brownmillerite Ba₂In₂O₅, under uniaxial strain of -1% in the [010] direction by r2SCAN meta-GGA => calculated smallest direct gap 1.376 eV [lab value: Ba2In2O5 (Ima2): optical gap = 2.94 eV (at an unstated temperature, by diffuse reflectance spectroscopy, on a polycrystal)]